First-principles data

In experiments on unstrained Sb2S3 (Pnma), the volume is 24.22 Å³/atom (128 K, diffraction).
Q: What does rev-vdW-DF2 give for stibnite (antimony(III) sulfide) (ε_biax = -1.5% in the (100) plane)?
A: The mean atomic volume is 23.8 A^3/atom.

Task: estimate the DFT (r2SCAN) result for In₃GaP₄ (Amm2).
Answer: mean atomic volume 24.3 A^3/atom

Q: What does DFT (r2SCAN) give for Al₅P₂AsSb₂ (Imm2)?
A: The density ρ is 3.520 g/cm³, the mean NN distance is 2.473 angstrom, the length of lattice vector a is 4.096 angstrom, the b-axis length is 4.097 angstrom, the c-axis length is 28.97 angstrom and the average distance from the Al site to its 4 nearest neighbors is 2.512 angstrom.

Q: What does HSE06+D3(BJ) give for HfTiVTe₆ (P3m1) (ε_biax = +0.8% in the (0001) plane)?
A: The theoretical VBM–CBM gap is 0.00 eV.